Computed values

BaSrSn2Cl12 [R-3m] | SevenNet-0 (machine-learned potential) | V/N 36.7 A^3/atom
ScGaAl2N4 (scandium gallium aluminum nitride) [#6], Pm configuration, 46% heteroatomic pairs | SevenNet-l3i5 (machine-learned potential) | V/N 11.9 A^3/atom
C9H5N [#2], external pressure of 1.5 GPa | r2SCAN+D3(BJ) | V/N 9.7 A^3/atom [experiment: C9H5N (P-1) at ambient pressure: volume 11.57 Å³/atom (173 K, diffraction)]
intermetallic ZrTaNb [#156] | MACE-MPA-0 (machine-learned potential) | V/N 19.8 A^3/atom
Ti2MoPd [P4/mmm] | MACE-MPA-0 (machine-learned potential) | V/N 15.9 A^3/atom
intermetallic TaCrIr6 [#123] | MACE-MPA-0 (machine-learned potential) | V/N 14.7 A^3/atom
intermetallic Ag4Sn [#166] | r2SCAN meta-GGA | V/N 19.1 A^3/atom
MAX-phase V2GaC, +0.5% strain applied along the [1-100] axis | r2SCAN meta-GGA | V/N 11.8 A^3/atom
lithium indate (LiInO2) [#166] | r2SCAN meta-GGA | V/N 13.5 A^3/atom
MnRhCoSi (manganese rhodium cobalt silicide) [#216], -2% biaxial strain parallel to (001) | r2SCAN meta-GGA | V/N 12.0 A^3/atom
intermetallic Ta5Ni [#123] | PET-OMat-S (machine-learned potential) | V/N 17.0 A^3/atom
intermetallic NbFePd4 [#65] | MACE-MPA-0 (machine-learned potential) | V/N 15.1 A^3/atom
intermetallic Mg2Pd [#225] | DFT-LDA | V/N 19.8 A^3/atom
Mo3VSe8 (molybdenum vanadium selenide) [#187] | rev-vdW-DF2 | V/N 20.4 A^3/atom
Ge3Ga2Te6 [#166] | r2SCAN+rVV10 | V/N 26.7 A^3/atom
GeSeTe [#24] | DFT (PBEsol) (remark: doubtful: it relaxed to a cell whose proportions differ from the given one's by over 8%) | V/N 29.8 A^3/atom